First-principles data

- tetragonal Cd2ZnTe3 (I-4m2): PBEsol (remark: without LO-TO splitting) highest Γ-point phonon frequency 174 cm-1
- stishovite (silica): PET-OMat-S (machine-learned potential) bulk modulus B 266 GPa [measured: bulk modulus = 302 GPa (stishovite)]
- rhombohedral ordered RuGe0.75Sn0.25 (R3): r²SCAN (remark: doubtful: it includes the strain energy of another functional's geometry) formation energy from the elements -0.18 eV/atom
- tetragonal Sr6GeN2S (P4/mmm): PBEsol formation energy from the elements -0.86 eV/atom
- orthorhombic ordered PbZr0.5Ti0.5O3 (Amm2): PBEsol formation energy from the elements -2.47 eV/atom
- elpasolite Rb2KInF6, +1.2% biaxial strain in the (001) plane: TASK theoretical smallest valence-to-conduction band gap at the same k-point 8.491 eV
- 15R-silicon carbide: PBEsol electron band mass 0.35 mₑ [measured: electron mass = 1 m_e (15R)]
- Fe2CO (R-3m): PET-OMat-S (machine-learned potential) shear modulus (VRH average) 17.61 GPa, VRH-averaged elastic modulus E 50.00 GPa, second-order elastic constant C11 151.3 GPa, second-order elastic constant C12 79.56 GPa, second-order elastic constant C13 74.18 GPa, second-order elastic constant C33 181.6 GPa
- monoclinic NiAgCu2 (P2_1/m), -3% biaxial strain in the (010) plane: LDA (remark: doubtful) average DOS within approximately ±0.2 eV of the Fermi level 0.434 states/eV per atom
- CuAu-ordered copper indium telluride: revPBE average volume per atom 32.0 Å³/atom [measured: CuInTe2 (I-42d): volume = 29.33 Å³/atom (diffraction)]
- GeSi5N8 (I-4): LDA (remark: doubtful) electron band mass 0.61 mₑ
- Heusler Co2VSi: PBE lowest zone-centre optic mode frequency (negative when imaginary) 230.8 cm-1
- trigonal ordered Cd0.5Zn0.5S (P3m1), -2.4% biaxial strain in the (0001) plane: PBEsol theoretical bandgap energy 1.15 eV
- InBP2 (P-4m2): PBEsol (remark: without LO-TO splitting) highest Γ-point phonon frequency 637 cm-1
- monoclinic CuCo2AlO4 (C2/m), +0.75% biaxial strain in the (001) plane: PBEsol lattice parameter a 11.59 Å, unit-cell edge length b 2.858 Å, unit-cell parameter c 4.855 Å, theoretical density 5.690 g cm⁻³, average distance from each atom to its closest neighbor 1.882 Å, shortest center-to-vertex distance in the Al coordination polyhedron 1.873 Å
- Bi4Se3Te3, sheet: r²SCAN electron band mass 0.12 mₑ